DFT results

crystal & symmetry & case & theory & result & experimental value \\
\hline
Sr2Hg4CdTl & R-3m & - & DFT (PBE) & minimum optical phonon frequency ω$_{min}$ at the Γ point (imaginary modes negative) 23.22 cm-1 & - \\
MgNaAs & P4/nmm & (001) biaxial strain, ε$_∥$ = +2.4%, ε$_⊥$ = 0 & PBE+D3(BJ) & minimum optical phonon frequency ω$_{min}$ at the Γ point (imaginary modes negative) 86.50 cm-1 & - \\
GaInSSe & P-3m1 & (0001) biaxial strain, ε$_∥$ = +3.6%, ε$_⊥$ = 0 & PBE+D3(BJ) & minimum optical phonon frequency ω$_{min}$ at the Γ point (imaginary modes negative) 16.92 cm-1 & - \\
CuPt-ordered GaInAs$_2$ & R3m & (0001) biaxial strain, ε$_∥$ = +2.4%, ε$_⊥$ = 0 & DFT (PBE) & minimum optical phonon frequency ω$_{min}$ at the Γ point (imaginary modes negative) 50.84 cm-1 & - \\
CdZn3Se2Te2 & P-4m2 & - & MACE-MPA-0 (machine-learned potential) & minimum optical phonon frequency ω$_{min}$ at the Γ point (imaginary modes negative) 32.75 cm-1 & - \\
ZnO & F-43m & -3% biaxial strain in the (110) plane & DFT (PBEsol) & minimum optical phonon frequency ω$_{min}$ at the Γ point (imaginary modes negative) 394.6 cm-1 & - \\
HfSSe & P3m1 & - & rVV10 & minimum optical phonon frequency ω$_{min}$ at the Γ point (imaginary modes negative) 98.52 cm-1 & - \\
Cs2GeBrI5 & I4mm & on the lattice of Cs2SnBrI5 & PET-OMAD-S (machine-learned potential) & minimum optical phonon frequency ω$_{min}$ at the Γ point (imaginary modes negative) 13.46 cm-1 & - \\
Cd2YNbO6 & Fm-3m & - & DFT-LDA & minimum optical phonon frequency ω$_{min}$ at the Γ point (imaginary modes negative) -328.5 cm-1 & - \\
Cd$_7$HgS$_6$Te$_2$ & P3m1 & - & Stillinger-Weber (force field) & minimum optical phonon frequency ω$_{min}$ at the Γ point (imaginary modes negative) 26.27 cm-1 & - \\
cubic ZrO$_2$ & - & - & DFT (r2SCAN) & minimum optical phonon frequency ω$_{min}$ at the Γ point (imaginary modes negative) 242.2 cm-1 & - \\
SnGeO$_4$ & F-43m & - & rigid-ion Morse (force field) & minimum optical phonon frequency ω$_{min}$ at the Γ point (imaginary modes negative) 86.59 cm-1 & - \\
B$_2$NP & P-6m2 & - & PBE+D3(BJ) & minimum optical phonon frequency ω$_{min}$ at the Γ point (imaginary modes negative) -221.7 cm-1 & - \\
MoAlN$_2$ & P-3m1 & - & PET-OMat-S (machine-learned potential) & minimum optical phonon frequency ω$_{min}$ at the Γ point (imaginary modes negative) 225.2 cm-1 & - \\
AlInN$_2$ & R-3m & keeping the ScAlN$_2$ lattice & DFT (PBE) & minimum optical phonon frequency ω$_{min}$ at the Γ point (imaginary modes negative) 209.8 cm-1; orientationally averaged electronic relative permittivity ε$_r$,∞ 6.915 & - \\
Ca$_4$PSbO & I4mm & - & MACE-MPA-0 (machine-learned potential) & minimum optical phonon frequency ω$_{min}$ at the Γ point (imaginary modes negative) 78.39 cm-1 & - \\
cubic YH$_3$ & - & (001) biaxial strain, ε$_∥$ = +2.4%, ε$_⊥$ = 0 & DFT (PBEsol) & minimum optical phonon frequency ω$_{min}$ at the Γ point (imaginary modes negative) -265.4 cm-1 & - \\
GaTi & P4/nmm & - & DFT-LDA & minimum optical phonon frequency ω$_{min}$ at the Γ point (imaginary modes negative) -41.91 cm-1 & - \\
Re & P63/mmc & +2% uniaxial strain along [0001] & EAM (force field) & minimum optical phonon frequency ω$_{min}$ at the Γ point (imaginary modes negative) 85.55 cm-1 & - \\
AlGaSc$_3$N$_5$ & Cm & - & DFT (PBEsol) & minimum optical phonon frequency ω$_{min}$ at the Γ point (imaginary modes negative) 100.1 cm-1; orientationally averaged electronic relative permittivity ε$_r$,∞ 9.222; static refractive index n(0) averaged over directions 3.037 & - \\
MgO & Fm-3m & +2% biaxial strain in the (001) plane & DFT (PBE) & minimum optical phonon frequency ω$_{min}$ at the Γ point (imaginary modes negative) 305.0 cm-1; orientationally averaged electronic relative permittivity ε$_r$,∞ 3.275; static refractive index n(0) averaged over directions 1.810; extraordinary minus ordinary refractive index -0.022 & unstrained MgO (Fm-3m): electronic permittivity 2.95 (square of refractive index), refractive index 1.735 (at 589 nm) \\
Al$_4$Hf$_8$CN$_3$ & P-3m1 & - & PET-OMat-S (machine-learned potential) & minimum optical phonon frequency ω$_{min}$ at the Γ point (imaginary modes negative) 34.53 cm-1 & - \\
collapsed tetragonal CaFe2As2 & I4/mmm & -2.4% biaxial strain in the (110) plane, other dimensions held & DFT (PBEsol) & minimum optical phonon frequency ω$_{min}$ at the Γ point (imaginary modes negative) 162.4 cm-1 & - \\
Mg$_2$PI & P3m1 & - & DFT (PBEsol) & minimum optical phonon frequency ω$_{min}$ at the Γ point (imaginary modes negative) 50.92 cm-1 & - \\